Simulation summary

Calculations on Na2AuSb (Cmcm, no. 63) with r²SCAN yield a LTC in the direction of easiest heat flow at 300 K from the phonon Boltzmann equation at the r2SCAN level of 0.91 W/m·K.
With HSE06+D3, we obtain for K2Se2O7 (C2/c) a net magnetization of 0.00 μB/atom.
Calculations on Sr4RhPd (C2/c, no. 15) with r²SCAN yield a mean atomic volume of 33.2 Å^3/atom.
With HSE, we obtain for SrHfTeO6 (P312, no. 149) a theoretical band-gap energy of 4.61 eV.
Calculations on Cu6CrO8Br (Fm-3m, no. 225) with r²SCAN, with a whole hole yield an absorption cross-section at the first O K-edge peak with a full core hole of 0.901 Mb.
Calculations on La2SiP (Cmcm, no. 63) with r²SCAN+rVV10 yield a mean atomic volume of 27.1 Å^3/atom.
With r²SCAN, we obtain for Ho3Tm2S6 (C2/m, no. 12) (remark: 4f moments left out) a net magnetization of 0.00 μB/atom.
With r²SCAN, from the optical spectrum, we obtain for La3Ge7 (Cmmm, no. 65) a free-carrier plasma frequency ωp of 3.79 eV.
Calculations on Ca4ZnSe5 (R3m, no. 160) with HSE yield a theoretical lowest direct bandgap of 2.51 eV and a bandgap calculated with spin–orbit coupling (SOC) of 2.38 eV.
Calculations on Ba2La2MgZr3O12(-112) (P1, no. 1) with r²SCAN yield an E_surf of 1.24 J m⁻².
Calculations on Na5AsSe4Br2 (Amm2, no. 38) (gap: G0W0, wavelength: 589, thickness: 500) with r²SCAN with independent particles and G0W0's gap yield a polarization anisotropy of the absorption onset of 0.39 eV, an α at λ = 589 nm of 0.00 per μm, a photovoltaic efficiency limit for an absorber thickness of 500 nm of 1.2 %, a high-frequency dielectric constant ε∞ in the independent-particle approximation of 3.59 and a V-number of 19.1.
Calculations on Zn4B6O13 (I-43m, no. 217) with r²SCAN yield a mean atomic volume of 9.1 Å^3/atom. When Zn4B6O13 (I-43m) is measured, the volume is 9.05 Å³/atom (diffraction).
Calculations on ScInO3 (P6_3cm, no. 185) with r²SCAN yield a lattice thermal conductivity along the a axis at 300 K from the Boltzmann transport equation with r2SCAN of 2.27 W/m·K, a lattice thermal cond. κ_latt ∥ b (T = 300 K, r2SCAN, Boltzmann eq.) of 2.27 W/m·K, a κL along c at 300 K (r2SCAN-BTE) of 3.53 W/m·K, a MFP below which phonons contribute 50% of κ_lat at 300 K (r²SCAN, BTE) of 20.3 nm, an isotopically pure average lattice thermal conductivity at 300 K (r2SCAN, BTE) of 2.70 W/m·K and a relative weight of four-phonon processes in the scattering of heat-conducting phonons at 300 K (r2SCAN Boltzmann transport) of 11.4 %.
Calculations on NaLiZnS2 (P3m1, no. 156) with DD-r²SCANH with spin-orbit coupling yield a minimum direct energy gap less the fundamental gap with the dielectric-dependent hybrid DD-r²SCANH of 0.00 eV.
With r²SCAN+rVV10, we obtain for the (001) surface of BaLa2O4 (Pnma) an ionisation energy of 4.62 eV.
Calculations on Hf2Se (Pnnm) with r²SCAN yield a plasma frequency anisotropy ωp,mid/ωp,max along the principal axes of 0.51, a flat-surface absorptance averaged over the solar spectrum of 46 %, a daylight transmittance at a film thickness of 10 nm of 23 %, a −ε1/ε2 at 633 nm of 0.00, a reflectivity R(λ = 633 nm) of 51 % and a difference in reflectivity between polarization directions at a wavelength of 633 nm of 4 points.